Stillinger-Weber (force field) gives CdHg2Zn2Se5 in R3m a bulk modulus of 58 GPa.
MACE-MPA-0 (machine-learned potential) predicts that TaW₃Ir₂ in Cmmm, #65 has a bulk modulus of 301 GPa.
AM05 gives BaSr3S4 in P4/mmm a bulk modulus of 50 GPa.
PBEsol predicts that HfMnCoRh in F4̄3m, #216 has a bulk modulus of 185 GPa.
LDA predicts that GaSeS in P1̄, #2 has a bulk modulus of 39 GPa.
PET-OMat-S (machine-learned potential) gives HfTiN₂ in Pmmn, #59 a bulk modulus of 251 GPa.
r2SCAN gives Ta₂FeZn in P4/mmm, #123 a bulk modulus of 194 GPa.
PBEsol gives NaScW₂O₈ in P3̄m1, #164 a bulk modulus of 44 GPa.
HSE06 gives IrRh6Cd in P4/mmm (on the lattice of IrRh6Zn) a bulk modulus of 319 GPa.
PET-OMAD-S (machine-learned potential) predicts that TaAl₆ in C2/m, #12 has a bulk modulus of 96 GPa.
PBEsol predicts that Li₂Al₂SiS₆ in Cc, #9 has a bulk modulus of 34 GPa.
PBEsol predicts that ZnInGaSe2Te2 in C2 has a bulk modulus of 35 GPa.
r2SCAN gives ScSH in P-6m2 a bulk modulus of 112 GPa.
MACE-MPA-0 (machine-learned potential) predicts that V₂GaB in P6₃/mmc, #194 (on the lattice of V2GaC) has a bulk modulus of 199 GPa.
MACE-MPA-0 (machine-learned potential) gives HgCd3STe3 in R3m a bulk modulus of 36 GPa.
PET-MAD-S 1.6 (machine-learned potential) gives Be₈HfTi₃ in Fmmm, #69 a bulk modulus of 113 GPa.
r2SCAN gives Ir₇Sn in Fm3̄m, #225 a bulk modulus of 330 GPa.
PBEsol predicts that V2CrMn in Fm-3m has a bulk modulus of 252 GPa.
PET-OMat-S (machine-learned potential) gives HfNiGe in P2₁/m, #11 a bulk modulus of 156 GPa.
Experiment gives Sn0.8Ge0.2Te (alloy, Fm-3m) a bulk modulus of 36.89 GPa (diamond-anvil synchrotron X-ray diffraction at room temperature). PET-OMAD-S (machine-learned potential) gives Sn₄GeTe₅ in I4, #79 a bulk modulus of 38 GPa.
When KNbO3 (orthorhombic, Amm2) is measured, the bulk modulus is 143 GPa (300 K, isothermal, Murnaghan fit up to 12 GPa, X-ray diffraction under pressure). AFQMC predicts that potassium metaniobate (KNbO₃) in Pm3̄m, #221 has a bulk modulus of 201 GPa.
EAM (force field) predicts that PtPd₃Fe₄ in I4/mmm, #139 has a bulk modulus of 179 GPa.
PET-OMat-S (machine-learned potential) gives MnFe₃Co₂Pd₄ in Pmm2, #25 a bulk modulus of 155 GPa.
PBEsol gives Y₃PdAg₂ in P4/mmm, #123 a bulk modulus of 83 GPa.